First-principles data

crystal; space group; case; observed; method; remark; result
rhombohedral BiI3; R-3; -; a = 7.5, c = 20.65 Å (DO5); PBE; -; "unit cell dimension a 7.836 Å; unit cell dimension c 23.428 Å"
PrRu4P12; Im-3; -; -; PBE; -; volume 16 Å³/atom
Cr₂S₃O₁₂; R3̄; -; volume = 12.30 Å³/atom (diffraction); optB88-vdW; -; volume 12 Å³/atom
wolframite-type MoMgO₄; -; on the r2SCAN+D4 structure; MoMgO4 (C2/m): refractive index = 1.82 (powder, at 589 nm, least principal value, grain immersion in white light); r²SCAN; of the electrons alone, at long wavelengths; "index of refraction 2.12; birefringence Δn 0.261"
cubic perovskite KMnF3; Pm-3m; -; ordered moment = 5.1 μB (perovskite, for Mn, neutron diffraction); LDA; -; spin moment per Mn atom 3.97 μ_B
CaWO₄ (calcium tungsten oxide); I4₁/a; on the r2SCAN structure; -; B3LYP; -; computed Eg (direct) 6.00 eV
beta-AgI; P6₃mc; -; shear modulus = 4.4 GPa (β), Young's modulus = 12 GPa (β), Poisson's ratio = 0.413 (wurtzite, 298 K, Hill average of measured single-crystal constants, ultrasonic pulse), C11 = 29.3 GPa (wurtzite, 298 K), C12 = 21.3 GPa (wurtzite, 298 K), C13 = 19.6 GPa (wurtzite, 298 K); HSE06; -; "shear modulus of a randomly oriented polycrystal 5.69 GPa; polycrystalline elastic modulus E 15.9 GPa; effective isotropic Poisson ratio 0.396; second-order elastic constant C11 33.3 GPa; second-order elastic constant C12 22.6 GPa; second-order elastic constant C13 20.1 GPa"
hcp Hf; P6₃/mmc; -; bulk modulus = 109 GPa; RPBE; -; bulk modulus 102 GPa
α-Tb; -; -; ordered moment = 9.5 μB (hcp, for Tb, neutron diffraction); rVV10; 4f moments left out; spin moment per Tb atom 0.00 μ_B
BaHo₂ZnO₅ (barium holmium zinc oxide); Pnma; -; a = 7.071, b = 12.342, c = 5.712 Å (orthorhombic green phase (BaY2CuO5 type), (Pbnm setting, x-ray powder Rietveld refinement, on the paper's own axes); r2SCAN+D4; -; "unit cell dimension a 12.240 Å; lattice parameter b 5.670 Å; unit cell dimension c 7.009 Å"
B2 TlBr; -; -; smallest direct gap = 3.02 eV; r2SCANh; -; computed Eg (direct) 2.80 eV
half-Heusler CoHfSb; F4̄3m; -; -; rVV10; -; "second-order elastic constant C33 260 GPa; second-order elastic constant C44 69.9 GPa; second-order elastic constant C66 69.9 GPa"